DFT results

Sc₁₂AlSn₃ [#123]
functional: GGA-PBEsol
cell volume per atom: 21.7 Å3/atom

CdMnSi [P4/nmm]
functional: r2SCAN meta-GGA
remark: not the ground state
magnetic moment per atom: 1.08 Bohr magnetons per atom

ordered Sr₂AsCl₀.₅Br₀.₅ [#2], at 6 GPa
functional: GGA-PBEsol
cell volume per atom: 26.9 Å3/atom

Sc₂TaCo₂ [#65]
functional: MACE-MPA-0 (machine-learned potential)
remark: without LO-TO splitting
highest Γ-point phonon frequency: 201 cm-1

ordered Ga₀.₂₅Al₀.₇₅As [#160], -1% biaxial strain in the (0001) plane
functional: GFN1-xTB (tight binding)
E(ε) − E(0): 1.847 meV/atom
average of the two in-plane principal stresses (tension taken as positive): -1.333 GPa

VGe₂ [#180], +3.6% biaxial strain in the (11-20) plane
functional: GAM
cell volume per atom: 14.9 Å3/atom

AcAgSO₆ [#149]
functional: MACE-MPA-0 (machine-learned potential)
lowest optical-branch frequency at the BZ center (negative for an imaginary mode): 68.72 cm-1

Sc4AsSe3 [Cmmm], +3% uniaxial strain along [010]
functional: WC
average DOS within approximately ±0.2 eV of the Fermi level: 0.512 states/eV per atom

CoRuAg₁₄ [#65]
functional: r2SCAN meta-GGA
remark: doubtful: it includes the strain energy of another functional's geometry
E_form: 0.21 eV/atom

wurtzite-derived Zn₂PN₃, -2.4% uniaxial strain along [100]
functional: HSE06 hybrid DFT
calculated smallest direct gap: 4.956 eV
mh* (harmonic average over directions): 0.819 m0
E(ε) − E(0): 5.642 meV/atom
stress along the uniaxial loading direction (positive for tension): -7.150 GPa

HfV₂Ta₆C₆ [#71]
functional: PET-MAD-S 1.6 (machine-learned potential)
E_form: -0.69 eV/atom

MgY2SiO6 [R-3]
functional: r2SCAN meta-GGA
calculated bandgap energy: 5.81 eV

Sc2Zn5Ga [Amm2]
functional: GGA-PBEsol
calculated bandgap energy: 0.00 eV

C₄H₅N₃Se₅ [#2]
functional: HISS
calculated smallest direct gap: 1.998 eV

RuAl₂ [#70], -1% biaxial strain in the (001) plane
functional: AM05
calculated bandgap energy: 0.00 eV
experiment: unstrained RuAl2 (Fddd): band gap = 0.3 eV (polycrystal, 95% dense, Arrhenius fit of resistivity above 500 K)

TaNb₂Ni₂Al₇ [#8], +2% biaxial strain in the (100) plane, other dimensions held
functional: r2SCAN meta-GGA
mean nearest-neighbor separation: 2.663 Å
smallest first-neighbour distance of aluminum: 2.596 Å
distance from aluminum to the furthest atom in its first coordination sphere: 3.060 Å

Mn₃Mg₃Se₂Te₄ [#8]
functional: GGA-PBEsol
calculated bandgap energy: 0.60 eV

ZnGa₂SnN₄ [#6]
functional: DFT-LDA
cell volume per atom: 12.1 Å3/atom

Co3CuAl3 [R3m], +3% uniaxial strain along [0001]
functional: PET-OMat-S (machine-learned potential)
cell volume per atom: 12.9 Å3/atom

Sn3SeTe2 [I4/mmm], on the lattice of Pb3SeTe2
functional: GGA-PBEsol
mean nearest-neighbor separation: 3.102 Å
Sn-site bond length averaged over the 6 nearest neighbours: 3.171 Å

ordered LiIn₀.₅Al₀.₅Se₀.₇₅S₁.₂₅ [#1], +0.5% biaxial strain in the (100) plane
functional: r2SCAN meta-GGA
electron band mass: 0.36 m0

RaCaScPO₆ [#216]
functional: MVS
remark: doubtful
mh* (harmonic average over directions): 1.569 m0

D022 VPt₃
functional: PBEsol+DMFT
largest local d moment surviving at long times in the paramagnet: 0.607 μ_B
largest instantaneous d-electron local moment: 1.954 μ_B
quasiparticle mass renormalization: 1.363

SrZnO2 [R-3m], -1% biaxial strain in the (10-10) plane
functional: GGA-PBEsol
cell volume per atom: 18.4 Å3/atom
experiment: unstrained SrZnO2 (Pnma): volume = 13.90 Å³/atom (diffraction)